First-principles data

- hexagonal RuHfN<sub>2</sub> in P-6m2, keeping the HfZrN<sub>2</sub> lattice: PW91 electronic DOS in a window of about ±0.2 eV centered on the Fermi energy 0.917 states/eV per atom
- Sb<sub>2</sub>SeTe<sub>2</sub>, atomically thin sheet, isotropic in-plane strain of +1.2%: HSE06@PBE calculated band gap 1.1 eV
- Li2SbOF5 in P31: GGA-PBE calculated min. direct gap 2.537 eV
- cuprite-type silver(I) oxide in Pn-3m: r²SCAN volume 18 Å3/atom [observed: volume = 17.50 Å³/atom (diffraction)]
- PtSnSe in P213: GGA-PBE a-axis length 6.366 Å, mass per unit volume 10.11 g/cc, ⟨d<sub>NN</sub>⟩ 2.636 Å
- Sc5AlN6 in C2/m: PET-MAD-S 1.6 (machine-learned potential) formation enthalpy -2.1 eV atom⁻¹
- rhombohedral SnMgSSe in R3m: GGA-PBEsol mass per unit volume 4.755 g/cc, ⟨d<sub>NN</sub>⟩ 2.741 Å, a-axis length 3.955 Å, length of lattice vector c 19.65 Å, average of the 6 shortest interatomic distances from the Sn site 2.924 Å
- orthorhombic ordered Hg<sub>0.2</sub>Zn<sub>0.8</sub>Se<sub>0.8</sub>Te<sub>0.2</sub> in Imm2: GGA-PBE a-axis length 4.189 Å, lattice parameter b 4.189 Å, length of lattice vector c 29.74 Å, mass per unit volume 5.763 g/cc, ⟨d<sub>NN</sub>⟩ 2.538 Å, shortest Te nearest-neighbour distance 2.639 Å
- orthorhombic zinc germanium nitride, +2.4% (001) biaxial strain, out-of-plane dimension fixed: GGA-PBE (remark: doubtful) total energy per atom referenced to zero strain 15.67 meV atom⁻¹
- matlockite (PbFCl) in P4/nmm, under biaxial strain of -1.5% in the (001) plane: GGA-PBE lowest Γ-point phonon frequency excluding acoustic modes (imaginary reported as negative) 39.82 cm-1, average electronic part of the relative permittivity 4.530, direction-averaged n(0) 2.128, extraordinary minus ordinary refractive index -0.162 [observed: unstrained PbFCl (matlockite, P4/nmm): refractive index = 2.1 (at 589 nm)]
- orthorhombic PtRu<sub>2</sub>Pd<sub>3</sub>Si<sub>3</sub> in Amm2, under biaxial strain of +1% in the (001) plane: GGA-PBE electronic DOS in a window of about ±0.2 eV centered on the Fermi energy 0.570 states/eV per atom, total energy per atom referenced to zero strain 1.539 meV atom⁻¹, avg. in-plane stress (+ = tension) 1.739 GPa
- rhombohedral CrAgTe<sub>2</sub> in R3m: SevenNet-l3i5 (machine-learned potential) lowest Γ-point phonon frequency excluding acoustic modes (imaginary reported as negative) 55.61 cm-1
- monoclinic Co<sub>5</sub>Fe in P2/m, +2.4% shear, axes [010] and [001]: GGA-PBEsol electronic DOS in a window of about ±0.2 eV centered on the Fermi energy 1.046 states/eV per atom, near-E<sub>F</sub> spin polarization -65.14 %, max. atomic spin moment m<sub>s</sub> 2.437 μ_B, total energy per atom referenced to zero strain 1.711 meV atom⁻¹, shear component of the stress tensor 2.171 GPa
- Ni-diopside (NiCaSi<sub>2</sub>O<sub>6</sub>), +2% [001] uniaxial strain: HSE magnetic moment 0.2 μ_B/atom
- orthorhombic ordered PbHf<sub>0.5</sub>Ti<sub>0.5</sub>S<sub>3</sub> in Pmm2: PBE+U calculated min. direct gap 1.009 eV
- hexagonal Ti<sub>2</sub>V<sub>3</sub>Ge<sub>3</sub> in P6<sub>3</sub>/mcm: revTPSS electronic DOS in a window of about ±0.4 eV centered on the Fermi energy 0.802 states/eV per atom, near-E<sub>F</sub> spin polarization 14.19 %, max. atomic spin moment m<sub>s</sub> 0.853 μ_B